Simulation summary

Crystal, Symmetry, System, Functional, Mean atomic volume [Å^3/atom], measured
lanthanum gold indium oxide LaAu2InO4, "C2/m, No. 12", -, r2SCAN, 17.2, -
LuScH2Br4, "P-6m2, No. 187", -, rev-vdW-DF2, 20.1, -
SrCa3Rh2Ag2N2, "Fmmm, No. 69", -, SevenNet-0 (machine-learned potential), 21.3, -
rubidium chromium vanadium oxide Rb2CrV4O13, "C2, No. 5", -, PBE+U, 18.1, -
MnSTe, "F-43m, No. 216", -, PBEsol, 18.4, -
GaSiGe2C3N, "Pm, No. 6", -, r2SCAN+D3(BJ)-ATM, 11.3, -
elemental tin, "P43212, No. 96", -, vdW-DF-cx, 30.8, "Sn (I41/amd): volume = 27.06 Å³/atom (298 K, diffraction)"
intermetallic Sn3CuAg2, "R-3c, No. 167", -, WC, 21.4, -
CdHg2ZnTe4, I-4, -, vdW-DF-C09, 32.3, -
La2CdZnAs2O2, "P-4m2, No. 115", -, PBEsol, 19.2, -
Zr3TiSb2As2, "P-6m2, No. 187", -, r2SCAN, 21.6, -
intermetallic Ti5Ni3Pd3Al, "Imm2, No. 44", -, r2SCAN, 14.2, -
intermetallic MgPd5Sn, "P4/mmm, No. 123", -, HSE06, 16.9, -
intermetallic YMn2Co2, "I4/mmm, No. 139", +1% isotropic strain within the (110) plane, MACE-MPA-0 (machine-learned potential), 15.8, -
bismuth nickel oxide, "R3c, No. 161", +2% uniaxial deformation along [0001], PET-OMAD-S (machine-learned potential), 11.2, -
CsHTe, "P21/m, No. 11", pressure: 1 GPa, PET-OMat-S (machine-learned potential), 33.8, -